According to HSEsol, ScCl3 (No. 148) has a formation energy of -2.37 eV/atom. Measurements on it find a formation enthalpy of -922 kJ/mol (298 K).

According to PBE, B1 SrSe (remark: without LO-TO splitting) has a highest zone-center phonon frequency of 127 cm-1. In the lab, it shows a zone-centre TO phonon of 141 cm⁻¹.

According to LDA, BaTm2CuO5 (No. 62) has a formation energy of -3.12 eV/atom.

According to HSEsol, hcp Y (P63/mmc) has a lattice constant a of 3.612 Å and a lattice constant c of 5.814 Å. When it is measured, a = 3.647, c = 5.731 Å (α).

At the r2SCANh level, Na2Be4(B2O5)(BO3)2 (No. 1) shows a theoretical least direct gap of 6.57 eV.

According to optB86b-vdW, rock salt RbF (No. 225) has an isotropic shear modulus of 14.8 GPa, an isotropic Young's modulus of 38.0 GPa, an isotropic Poisson's ratio of 0.285, an elastic constant C11 of 65.4 GPa, an elastic constant C12 of 11.5 GPa and an elastic constant C13 of 11.5 GPa. When it is measured, the shear modulus is 12.84 GPa (rock salt, 295 K, Hill average of single-crystal constants, ultrasonic pulse), the Young's modulus is 33.35 GPa (NaCl structure, polycrystal, 298 K, Voigt-Reuss-Hill average of single-crystal constants, from single-crystal elastic constants), the Poisson's ratio is 0.299 (NaCl structure, polycrystal, 298 K, Voigt-Reuss-Hill average of single-crystal constants, from single-crystal elastic constants), the C11 is 55.25 GPa (NaCl structure, single crystal, 298 K, adiabatic, ultrasonic) and the C12 is 13.95 GPa (NaCl structure, single crystal, 298 K, adiabatic, ultrasonic).

At the r2SCAN level, double perovskite Cs2NaFeCl6 (Fm-3m) shows a volume of 27.7 Å³/atom. When Cs2NaFeCl6 (Fm-3m) is measured, the volume is 27.64 Å³/atom (300 K, diffraction).

According to RPBE, layered Cs3Sb2I9 has a volume of 57.0 Å³/atom. Experimentally, it has a volume of 45.73 Å³/atom (diffraction).

According to r2SCAN+D4, alpha-ThSi2-type LaSi2 has a lattice constant a of 4.359 Å and a lattice constant c of 13.650 Å. In experiments on it, a = 4.322, c = 13.86 Å (α-ThSi2 type).

At the HSEsol level, Pd(IO3)2 (No. 61) shows a theoretical least direct gap of 3.02 eV.

According to BLYP, Ca2ZnSi2O7 (No. 113) has a volume of 13.5 Å³/atom. Experimentally, it has a volume of 12.80 Å³/atom (diffraction).

According to revPBE+D3, spinel CdCr2Se4 (Fd-3m) (remark: D3 may have made this false) has an electronic permittivity of 12.2. As measured, CdCr2Se4 (Fd-3m) has an electronic permittivity of 11 (spinel, 295 K).

At the optB88-vdW level, LuNi2B2C (No. 139) shows an elastic constant C33 of 306 GPa, an elastic constant C44 of 55.4 GPa and an elastic constant C66 of 139 GPa. In the lab, it shows a C33 of 306.8 GPa (77 K, ultrasonic phase method), a C44 of 59.7 GPa (77 K, ultrasonic phase method) and a C66 of 157.1 GPa (77 K, ultrasonic phase method).

At the PBEsol level, MgNi3C (Pm-3m) shows a volume of 10.7 Å³/atom.

According to G0W0@r2SCAN, CsDyCdSe3 (Cmcm) (on the r2SCAN+rVV10 structure) (remark: 4f levels left out) has a theoretical band gap of 3.71 eV. In experiments on it, the band gap is 2.51 eV (single crystal, (001) face).

According to SCAN, Tl2Ba2CaCu2O8 (I4/mmm) has a spin moment of Cu of 0.52 μB.